1. trigonal CaBiAsO6 in P312, no. 149, +0.5% isotropic strain within the (11-20) plane: HSE06 theoretical minimum direct energy gap 3.396 eV
2. trigonal silver dicyanamide (AgC2N3), +3% [1-100] uniaxial strain, lateral dimensions fixed: LC-ωPBE+SOC theoretical minimum direct energy gap 9.757 eV
3. monoclinic Mg6SSe2Te3 in Pm, no. 6, -2.4% isotropic strain within the (100) plane: rVV10 theoretical minimum direct energy gap 1.756 eV
4. tetragonal BeAg2TiSe4 in I-4, no. 82, at 3 gigapascals: HSE06 theoretical minimum direct energy gap 2.345 eV
5. tetragonal MgCdZn2O4 in I-4m2, no. 119: HSE06 theoretical minimum direct energy gap 3.602 eV
6. cubic Ga4P3Sb in P-43m, no. 215: r2SCAN+SOC theoretical minimum direct energy gap 0.634 eV
7. In2GaSbAs2 in I-4m2: HISS theoretical minimum direct energy gap 0.523 eV
8. cubic Hf3N4 in I-43d, +1.5% uniaxial strain along [110]: HSE06 theoretical minimum direct energy gap 1.923 eV [expt.: unstrained Hf3N4 (I-43d): band gap 2.05 eV (soft X-ray absorption and emission spectroscopy)]
9. wurtzite BeS in P63mc, no. 186, -0.75% isotropic strain within the (11-20) plane: SCAN0 theoretical minimum direct energy gap 7.255 eV, strain energy 1.208 meV/atom, mean biaxial stress (tension positive) -1.829 GPa
10. γ′-GaSe: r2SCAN+D3(BJ) theoretical minimum direct energy gap 1.296 eV [expt.: GaSe (phase not stated): smallest direct gap 2.02 eV (single crystal, 298 K)]
11. LiSi2P3 in Imm2, +2.25% shear strain between [001] and [100]: HSE06 theoretical minimum direct energy gap 0.775 eV, strain energy 1.451 meV/atom, shear component of the stress tensor 1.082 GPa
12. trigonal HgMg3SeTe3 in P3m1, no. 156: HSE06 theoretical minimum direct energy gap 1.404 eV, hole eff. mass (directional harmonic avg.) 0.283 m_0
13. trigonal MgCdZnO3 in P-3m1, no. 164, uniaxially strained by -2% along [0001]: HSE06 theoretical minimum direct energy gap 2.783 eV
14. monoclinic KBiO2 in C2/c, no. 15, +2% isotropic strain within the (010) plane: B1WC theoretical minimum direct energy gap 2.760 eV
15. MgZn7S5Se3 in P3m1: r2SCAN+rVV10 theoretical minimum direct energy gap 2.103 eV
16. orthorhombic Sr2SnO4 in Cmce, no. 64, -3% isotropic strain within the (100) plane: DD-RSH-CAM theoretical minimum direct energy gap 6.803 eV [expt.: unstrained Sr2SnO4 (Cmce): optical gap 4.6 eV (roughly, at an unstated temperature, by optical absorption)]
17. rhombohedral ScInN2 in R3m, no. 160: PBEsol0 theoretical minimum direct energy gap 2.536 eV
18. monoclinic AlSCl in P21/m, no. 11: DD-RSH-CAM theoretical minimum direct energy gap 6.775 eV
19. tetragonal Rb2CdO2 in I4/mmm, no. 139: M11 theoretical minimum direct energy gap 7.785 eV
20. CaZnOSe in P63mc: DD-PBE0+SOC theoretical minimum direct energy gap 3.386 eV
21. trigonal Be2CdZn3Te6 in P3m1, no. 156, +1.5% [1-100]/[11-20] shear strain: optPBE-vdW theoretical minimum direct energy gap 1.072 eV
22. YAlO3 in P3m1, -3% biaxial strain in the (0001) plane: DD-r2SCANH theoretical minimum direct energy gap 6.459 eV
23. rhombohedral InSiP in R3m, no. 160: HSE06 theoretical minimum direct energy gap 1.536 eV
24. orthorhombic Ga5BAs6 in Pmm2, no. 25: r²SCAN theoretical minimum direct energy gap 0.901 eV